DFT results

With HSE06@PBE, we obtain for Cs4Au6S5 [P31m] a calculated Eg^dir of 3.155 eV.
Calculations on Ba2LaNbO6 [C2/m] with r2SCAN yield a calculated Eg^dir of 3.699 eV.
Calculations on a sheet of Sb2S3 with PBE yield a calculated Eg^dir of 1.049 eV.
With revPBE+D3(BJ), we obtain for CdZnSeTe [R3m] a calculated Eg^dir of 0.889 eV.
Calculations on GeSi3 [Pmc21] (+6.75% shear strain between [001] and [100]) with HSE06 yield a calculated Eg^dir of 0.839 eV.
With PBEsol, we obtain for Sc2Ge2Se2S3 [P3m1] (+0.5% biaxial strain in the (0001) plane) a calculated Eg^dir of 0.843 eV.
Calculations on TlYS2 [R-3m] with r2SCANh yield a calculated Eg^dir of 3.509 eV.
With GW (G0W0@PBEsol), we obtain for InScO3 [R3m] a calculated Eg^dir of 3.501 eV.
Calculations on In2AlAs3 [P3m1] with HSE06 yield a calculated Eg^dir of 0.664 eV.
Calculations on ScInYGaN4 [P2/m] (+0.8% uniaxial strain along [100]) with PBEsol yield a calculated Eg^dir of 0.257 eV.
With HSE06@PBE, we obtain for InBN2 [R3m] (at 5 GPa) a calculated Eg^dir of 1.948 eV.
With HSE06, we obtain for InAlAsP [Pm] a calculated Eg^dir of 1.722 eV.
With GW (G0W0@PBE), we obtain for 4H-SiC a calculated Eg^dir of 4.283 eV. In the lab, SiC (3C, F-43m) shows a smallest direct gap of 5.8 eV (X5v-X1c critical point transition, assigned with band calculation, reflectivity).
Calculations on SiS2-type BeI2 with r2SCAN+D3(BJ) yield a calculated Eg^dir of 4.446 eV.
Calculations on YScO3 [P3m1] with HSE06 yield a calculated Eg^dir of 5.826 eV.
Calculations on PbSnSSe [Amm2] (+1.6% uniaxial strain along [100], other dimensions held) with HSE06@PBE yield a calculated Eg^dir of 1.131 eV.
Calculations on a sheet of Al3In2GaSe6Te3 with PBEsol yield a calculated Eg^dir of 1.045 eV.
With PBE, we obtain for BaCaTi2O6 [I4mm] (on the lattice of BaSrTi2O6) a calculated Eg^dir of 2.053 eV.
With PBE, we obtain for Al3P2As [P3m1] a calculated Eg^dir of 2.432 eV.
With LDA, we obtain for ZrNBr [Pmmn] (on the lattice of ZrNI) a calculated Eg^dir of 1.651 eV.
Calculations on Cs2NaLaCl6 [P4/mmm] (at 4 GPa) with TPSS yield a calculated Eg^dir of 4.050 eV.
Calculations on InGaO3 [R-3] (-3% uniaxial strain along [11-20]) with vdW-DF2 yield a calculated Eg^dir of 1.532 eV. As measured, unstrained InGaO3 (β-Ga2O3 type, C2/m) has a band gap of 3.3 eV (approximate).
Calculations on trigonal Te [P3121] with PBE yield a calculated Eg^dir of 0.190 eV. Experimentally, Te (P3121) has a band gap of 0.32 eV (298 K).
With LDA, we obtain for Zn4S3Se [Pm] a calculated Eg^dir of 1.585 eV.
Calculations on SnSi2O6 [C222] with LDA yield a calculated Eg^dir of 3.155 eV.
With PBE+D4, we obtain for a sheet of InGaSSe a calculated Eg^dir of 1.259 eV.
With GW (G0W0@PBE), we obtain for rock-salt CaO [Fm-3m] a calculated Eg^dir of 6.391 eV. When it is measured, the smallest direct gap is 7.08 eV (assigned to Γ though others put the least direct gap at X, at an unstated temperature).
Calculations on BaSnCl4 [R-3m] with GW (G0W0@PBE) yield a calculated Eg^dir of 5.449 eV.
Calculations on Pb6SSe2Te3 [C2/m] with PBE yield a calculated Eg^dir of 0.633 eV.
Calculations on Si5GeN8 [Cc] with HSE06@PBE yield a calculated Eg^dir of 5.717 eV.
Calculations on MgCu2SnTe4 [I-4] (-0.5% uniaxial strain along [001]) with PBE+U yield a calculated Eg^dir of 0.202 eV.
Calculations on diamond cubic Si [Fd-3m] with HSEsol yield a calculated Eg^dir of 3.309 eV. Experiment gives it a smallest direct gap of 3.4 eV (diamond, approximate).